{"compound": "H2FeO2", "system": "2D sheet, +1% in-plane biaxial strain", "method": "HSE06", "maximum local spin moment [μB]": 3.517}
{"compound": "AgCrO2", "space_group": "C2/m", "method": "PBEsol", "maximum local spin moment [μB]": 2.642}
{"compound": "La2MnGa3", "space_group": "P63/mmc", "method": "PBE", "maximum local spin moment [μB]": 3.300}
{"compound": "cubic CrN", "lab value": "ordered moment = 2.4 μB (for Cr, in the orthorhombic phase below the Néel point, by neutron diffraction)", "method": "HSEsol", "remark": "not the ground state", "maximum local spin moment [μB]": 2.887}
{"compound": "Mo4AlSe8", "space_group": "F-43m", "method": "PBE", "maximum local spin moment [μB]": 0.248}
{"compound": "FeSO4", "space_group": "Pnma", "system": "+3% uniaxial strain along [001], other dimensions held", "lab value": "unstrained FeSO4 (orthorhombic, Cmcm): ordered moment = 4.1 μB (for Fe, 4.2 K)", "method": "PBEsol", "maximum local spin moment [μB]": 3.599, "E(ε) − E(0) [meV per atom]": 3.013, "uniaxial stress (tension positive) [GPa]": 3.287}
{"compound": "NaMn2Si3O9", "space_group": "P-1", "method": "r2SCAN", "maximum local spin moment [μB]": 4.230}
{"compound": "V3Al9Ge", "space_group": "P63/mmc", "method": "PBE", "maximum local spin moment [μB]": 0.000}
{"compound": "Fe2IrPd", "space_group": "P4/mmm", "system": "-1.6% (001) biaxial strain", "method": "r2SCAN", "maximum local spin moment [μB]": 3.217}
{"compound": "HfZrVSe6", "system": "2D sheet", "method": "HSE06", "remark": "doubtful: the k-mesh, or the interpolation on it, may be too coarse", "maximum local spin moment [μB]": 1.680}
{"compound": "MnCr2O4", "space_group": "I41md", "method": "WC", "maximum local spin moment [μB]": 4.262}
{"compound": "Ba2FeTaO6", "space_group": "P4/mmm", "method": "PBE", "maximum local spin moment [μB]": 3.576}
{"compound": "CoCdO3", "space_group": "C2/c", "method": "LAK", "maximum local spin moment [μB]": 3.241}
{"compound": "Sc2Ni2In", "space_group": "P4/mbm", "method": "PBE", "maximum local spin moment [μB]": 0.000}
{"compound": "RbVO3", "space_group": "Pbcm", "method": "r2SCAN", "maximum local spin moment [μB]": 0.000}
{"compound": "MnVO3", "space_group": "R-3", "system": "pressure: 6 GPa", "method": "PBE", "maximum local spin moment [μB]": 3.967}
{"compound": "CdNiO2", "space_group": "Fd-3m", "method": "PBE", "maximum local spin moment [μB]": 1.529}
{"compound": "MnHfO3", "space_group": "R3c", "method": "PBEsol+U", "maximum local spin moment [μB]": 4.568}
{"compound": "Cu2CoAl", "space_group": "P3m1", "method": "revTPSS", "remark": "doubtful", "maximum local spin moment [μB]": 0.046}
{"compound": "GeCrTe3", "space_group": "R-3", "system": "+2% (0001) biaxial strain", "lab value": "unstrained GeCrTe3 (layered van der Waals crystal, ferromagnetic, R-3): ordered moment = 3 μB (single crystal, for Cr, 10 K, magnetization)", "method": "LDA+U", "maximum local spin moment [μB]": 3.541}
{"compound": "epsilon-HFeO2", "lab value": "HFeO2 (Pnma): ordered moment = 3.8 μB (powder, for Fe, quoted from Bocquet and Kennedy)", "method": "r2SCAN", "maximum local spin moment [μB]": 3.951}
{"compound": "RbCuNiF6", "space_group": "C2/c", "method": "PBE+U", "maximum local spin moment [μB]": 1.810}
{"compound": "VSe2", "space_group": "P-3m1", "system": "+2.25% (0001) biaxial strain", "method": "HSEsol", "maximum local spin moment [μB]": 1.415}
{"compound": "ordered Na0.4Li0.6FeO2", "space_group": "P-1", "method": "r2SCAN", "maximum local spin moment [μB]": 4.100}